{"formula": "AsGa₂In₃P₄", "sg": "R3m, no. 160", "xc": "PBEsol", "lowest optical phonon frequency at Γ (imaginary shown as negative) [cm⁻¹]": 36.90, "directionally averaged lattice thermal conductivity κ_L at 300 K [W m⁻¹ K⁻¹]": 18.97, "lattice thermal conductivity perpendicular to the c axis at 300 K [W m⁻¹ K⁻¹]": 21.05, "κ_l,avg (300 K, no isotope scattering) [W m⁻¹ K⁻¹]": 19.19}
{"formula": "CoNi7", "sg": "Fm-3m", "case": "on the lattice of CoIr7", "xc": "r²SCAN", "remark": "without LO-TO splitting", "top zone-centre optical mode [cm⁻¹]": 153}
{"formula": "CdMg₂Nd", "sg": "Fm3̄m, no. 225", "xc": "PBEsol+U", "volume [A^3/atom]": 24.6}
{"formula": "Cu₂PbSe₄Zn", "sg": "I4̄, no. 82", "xc": "PBEsol", "near-Fermi-level density of states (DOS, window half-width ≈ 0.2 eV) [states/eV per atom]": 0.316}
{"formula": "Ni2CuAl5", "sg": "Pm", "xc": "BEEF-vdW", "near-Fermi-level density of states (DOS, window half-width ≈ 0.2 eV) [states/eV per atom]": 0.368}
{"formula": "BF₄H₃O", "sg": "P1̄, no. 2", "expt.": "volume = 9.84 Å³/atom (diffraction)", "xc": "r2SCAN+D4", "volume [A^3/atom]": 8.8}
{"formula": "GeBi2STe3", "sg": "R3m", "xc": "HISS+SOC", "remark": "doubtful: the gap is so narrow that the bands may be crossed or inverted", "computed E_g [eV]": 0.04}
{"formula": "CaLaZn", "sg": "Cm, no. 8", "xc": "HISS+SOC", "near-Fermi-level density of states (DOS, window half-width ≈ 0.4 eV) [states/eV per atom]": 0.815}
{"formula": "Hf2TaSi6", "sg": "C222", "xc": "rSCAN", "E_form [eV/atom]": -0.46}
{"formula": "rock-salt YAs", "sg": "Fm-3m", "expt.": "a = 5.786 Å (NaCl type), density = 5.59 g/cm³ (298 K)", "xc": "r²SCAN", "length of lattice vector a [angstrom]": 5.823, "density [g/cm^3]": 5.510, "average nearest-neighbour interatomic distance [angstrom]": 2.912, "average nearest-neighbor distance around As (CN = 6) [angstrom]": 2.912}
{"formula": "CaO₄Sc₂", "sg": "Cmcm, no. 63", "xc": "PBEsol", "arithmetic mean of the Voigt and Reuss shear moduli [GPa]": 86.63, "VRH-averaged elastic modulus E [GPa]": 219.9, "Poisson's ratio (Voigt–Reuss–Hill average)": 0.269, "aggregate compressional wave velocity V_P [km/s]": 8.332, "transverse elastic wave velocity in the polycrystal [km/s]": 4.683}
{"formula": "chalcopyrite CuGaSe₂", "sg": "I4̄2d, no. 122", "xc": "r²SCAN", "lowest optical phonon frequency at Γ (imaginary shown as negative) [cm⁻¹]": 65.48, "directionally averaged lattice thermal conductivity κ_L at 300 K [W m⁻¹ K⁻¹]": 8.587, "lattice thermal conductivity perpendicular to the c axis at 300 K [W m⁻¹ K⁻¹]": 8.229, "c-axis κ_lat at 300 K [W m⁻¹ K⁻¹]": 9.303, "κ_l,avg (300 K, no isotope scattering) [W m⁻¹ K⁻¹]": 8.662}
{"formula": "K2CaCl4", "sg": "C2/m", "xc": "PBEsol", "volume [A^3/atom]": 28.3}
{"formula": "LiS₂Y", "sg": "P4/mmm, no. 123", "xc": "HSE06", "E_form [eV/atom]": -1.97}
{"formula": "HfMgPtZn", "sg": "F4̄3m, no. 216", "case": "(001) biaxial strain, ε = +0.75%", "xc": "r²SCAN", "near-Fermi-level density of states (DOS, window half-width ≈ 0.2 eV) [states/eV per atom]": 0.426, "average v_F [10⁵ m/s]": 4.530, "energy relative to the unstrained structure [meV/atom]": 0.596, "average in-plane normal stress (+ tensile, − compressive) [GPa]": 0.830}
{"formula": "AlO", "sg": "Imm2, no. 44", "xc": "HSE06", "computed E_g [eV]": 3.10}
{"formula": "Ga2Te3", "sg": "I41md", "case": "+1.5% biaxial strain in the (001) plane, other dimensions held", "xc": "rev-vdW-DF2", "energy relative to the unstrained structure [meV/atom]": 2.861, "average in-plane normal stress (+ tensile, − compressive) [GPa]": 0.848}
{"formula": "AlMo", "sg": "P4/nmm, no. 129", "xc": "r²SCAN", "basal-plane resistivity due to electron-phonon scattering at 300 K [uOhm cm]": 11.87, "phonon-limited resistivity along the c axis at 300 K [uOhm cm]": 27.54, "electron-phonon mass enhancement parameter λ": 0.305, "electron mean free path λ (300 K) [nm]": 9.501}
{"formula": "Al₂Rh", "sg": "C2/m, no. 12", "xc": "r2SCAN+SOC", "E_form [eV/atom]": -0.65}
{"formula": "Cu₂GaIn", "sg": "P4/mmm, no. 123", "xc": "PBEsol", "volume [A^3/atom]": 15.1}
{"formula": "LaLiRhSb", "sg": "F4̄3m, no. 216", "xc": "r²SCAN", "E_form [eV/atom]": -0.89}
{"formula": "CaS₅Sr₄", "sg": "I4/mmm, no. 139", "xc": "PBEsol", "stiffness matrix element C13 [GPa]": 19.28, "stiffness matrix element C33 [GPa]": 125.4, "stiffness matrix element C44 [GPa]": 27.21, "Poisson's ratio (Voigt–Reuss–Hill average)": 0.232, "aggregate compressional wave velocity V_P [km/s]": 5.363, "transverse elastic wave velocity in the polycrystal [km/s]": 3.168}
{"formula": "AgBaH₆Ir", "sg": "F4̄3m, no. 216", "xc": "PBEsol+D3(BJ)-ATM", "remark": "without LO-TO splitting", "top zone-centre optical mode [cm⁻¹]": 2003}
{"formula": "As₇B₃Ga₄", "sg": "R3m, no. 160", "xc": "PET-OMAD-S (machine-learned potential)", "stiffness matrix element C44 [GPa]": 44.56, "Poisson's ratio (Voigt–Reuss–Hill average)": 0.254, "theoretical Vickers hardness (H_v, empirical model) [GPa]": 7.491, "aggregate compressional wave velocity V_P [km/s]": 5.316, "transverse elastic wave velocity in the polycrystal [km/s]": 3.055, "θ_D from elastic constants [K]": 380.9}